Simulation summary

| formula | symmetry | method | average volume per atom [Å³/atom] | expt. |
|---|---|---|---|---|
| orthorhombic tungsten tin sulfide WSnS4 | Imma | r2SCAN+D3(BJ) | 22.2 | - |
| rhombohedral bismuth arsenide BiAs | R3m | PET-OMAD-S (machine-learned potential) | 27.4 | - |
| orthorhombic GeSiO4 | Pmmm | DFT-PBEsol | 8.6 | - |
| hexagonal barium silicide BaSi2 | P6/mmm | PET-MAD-S 1.6 (machine-learned potential) | 25.0 | volume = 26.87 Å³/atom (diffraction) |
| rhombohedral lanthanum yttrium scandium oxide LaY2ScO6 | R3 | SevenNet-l3i5+D3(BJ) (machine-learned potential) | 14.2 | - |
| orthorhombic Si3GeSn2 | Imm2 | DFT-PBEsol | 24.9 | - |
| GeSb2Te4 | R-3m | DFT-r2SCAN | 29.9 | - |
| tetragonal scandium indium nitride Sc2InN3 | I4/mmm | DFT-PBE | 12.2 | - |
| monoclinic Bi4Se5S | Pm | PBE+D3(BJ) | 27.8 | - |
| Fe2SeTe | P4/nmm | PBE+D3(BJ) | 18.9 | - |
| antiperovskite Sc3InC | Pm-3m | SevenNet-l3i5 (machine-learned potential) | 18.9 | - |
| monoclinic Ga4PAs2Sb | Pm | MACE-MPA-0 (machine-learned potential) | 24.4 | - |
| cubic double perovskite Sr2NiWO6 | - | SCAN | 12.2 | Sr2NiWO6 (I4/m): volume = 12.22 Å³/atom (diffraction) |
| tetragonal lanthanum yttrium gallium oxide LaYGa2O6 | I-42m | MACE-MPA-0 (machine-learned potential) | 11.7 | - |
| In10Sb3PAs6 | P1 | DFT-PBEsol | 29.8 | - |
| orthorhombic intermetallic PdNi3 | Pmmm | MEAM (force field) | 12.1 | - |